Computed values

Task: estimate the r2SCAN result for Al8 Cu1 Mo2 Ru1 (space group Pmm2, #25) ((001)-plane biaxial strain: +2%, cell clamped out of plane).
Answer: calculated VBM–CBM gap 0.00 eV

Task: estimate the PBE0@PBE result for Al3B5N8 (space group Pmm2) (at 3 GPa).
Answer: calculated lowest direct band-gap energy E_dir 5.083 eV

Q: What does MACE-MPA-0 (machine-learned potential) give for Ge1 O8 Si1 Zr2 (space group I-4, #82)?
A: The E_form is -2.94 eV atom⁻¹.

Task: estimate the MACE-MPA-0+D3(BJ) (machine-learned potential) result for TiSnS4 (space group P3m1) (at 1 GPa).
Answer: volume per atom 20.2 A^3/atom

Q: What does PBE0+D3(BJ) give for Cd5S4Se (space group R3m)?
A: The calculated lowest direct band-gap energy E_dir is 2.260 eV.

Q: What does PBEsol give for rhombohedral Sb (space group R-3m) (+6.75% shear strain between [0001] and [1-100]) (remark: doubtful: the k-mesh, or the interpolation on it, may be too coarse)?
A: The electronic density of states near the Fermi level (within about 0.2 eV) is 0.141 states/eV per atom.

Task: estimate the PBEsol result for gamma-MoC (space group P-6m2) (remark: without LO-TO splitting).
Answer: ω_max(Γ) 614 cm^-1

Task: estimate the PBE+D2 result for Cd4 O5 Zn1 (space group I4/mmm, #139) (remark: doubtful: it includes the strain energy of another functional's geometry).
Answer: E_form -1.10 eV atom⁻¹

Q: What does PET-OMAD-S (machine-learned potential) give for C4 Hf1 Ta3 (space group Pm-3m, #221) (P = 2.5 GPa)?
A: The volume per atom is 11.1 A^3/atom.

Task: estimate the HSE06+D3(BJ) result for Bi1 I2 S2 Sb1 (space group Pmn2₁, #31).
Answer: calculated VBM–CBM gap 2.30 eV

Task: estimate the PBEsol result for a two-dimensional structure of germanium monoselenide (GeSe).
Answer: E_vac − E_CBM 3.41 eV

Q: What does PET-MAD-S 1.6 (machine-learned potential) give for Ag1 Na2 Sn1 (space group P6₃/mmc, #194) (+2.25% uniaxial deformation along [0001])?
A: The volume per atom is 26.2 A^3/atom.

Task: estimate the PBE+D3(BJ) result for SnBi2P2I2 (space group R3m) (at 1.5 GPa).
Answer: lattice parameter a 3.901 angstrom, cell parameter along the c axis 43.87 angstrom, density ρ 7.345 g/cm³, mean nearest-neighbour distance 2.912 angstrom, min. Bi–1NN distance 2.687 angstrom and longest center-to-vertex distance in the Bi coordination polyhedron 3.340 angstrom

In experiments on Pd (Fm-3m), the shear modulus is 48.3 GPa, the Young's modulus is 124 GPa (298 K), the C11 is 227.1 GPa (cubic, single crystal) and the C12 is 176 GPa (cubic, single crystal).
Task: estimate the PW91 result for fcc palladium.
Answer: electronic density of states near the Fermi level (within about 0.2 eV) 2.232 states/eV per atom, Fermi velocity averaged over the Fermi surface 2.706 10⁵ m/s, Hill-averaged shear modulus GH 40.96 GPa, E_Hill 113.9 GPa, C11 201.3 GPa and C12 158.2 GPa

Task: estimate the CHGNet 0.3.0+D3(BJ) (machine-learned potential) result for S1 Se1 Zn2 (space group P-4m2, #115).
Answer: lowest optical phonon frequency at Γ (imaginary shown as negative) 87.66 cm^-1

In the lab, unstrained Ag1 Bi1 K2 (C2221) shows a volume of 35.01 Å³/atom (diffraction).
Q: What does PET-OMAD-S (machine-learned potential) give for Ag1 Bi1 K2 (space group Cmcm, #63) (+0.75% uniaxial deformation along [100])?
A: The volume per atom is 34.7 A^3/atom.

Q: What does HSEsol give for Cd4 S3 Se1 (space group Pm, #6)?
A: The calculated VBM–CBM gap is 1.79 eV.

Task: estimate the AM05 result for Co2Pd (space group P-6m2).
Answer: electronic density of states near the Fermi level (within about 0.2 eV) 0.964 states/eV per atom, spin polarisation in the vicinity of the Fermi level -69.10 % and largest atomic spin magnetic moment 1.971 Bohr magnetons

Task: estimate the rev-vdW-DF2 result for boron phosphide (BP) (space group P-6m2, #187) ((0001)-plane biaxial strain: +2%, cell clamped out of plane) (remark: doubtful).
Answer: mh* (harmonic average over directions) 0.364 m_0 and energy difference ΔE with respect to the unstrained lattice 19.26 meV atom⁻¹

Q: What does vdW-DF2 give for C1 Ge1 Sn2 (space group P-4m2, #115)?
A: The incompressibility is 44 GPa.

Task: estimate the rigid-ion Morse (force field) result for magnesium metasilicate (MgSiO₃) (space group Pbcn, #60) (biaxial ε∥ = -3%, (010) plane).
Answer: energy difference ΔE with respect to the unstrained lattice 13.68 meV atom⁻¹ and mean in-plane stress (negative in compression) -6.510 GPa

Q: What does PBEsol give for In1 S2 Ta1 (space group P6₃/mmc, #194)?
A: The volume per atom is 20.3 A^3/atom.

Task: estimate the PBEsol result for Co1 Fe5 Se6 (space group P-3m1, #164).
Answer: electronic density of states near the Fermi level (within about 0.4 eV) 1.140 states/eV per atom, spin polarisation in the vicinity of the Fermi level -45.35 % and largest atomic spin magnetic moment 2.417 Bohr magnetons

Task: estimate the PBE result for SmPrV4Ge4 (space group P4/mmm).
Answer: E_form -0.51 eV atom⁻¹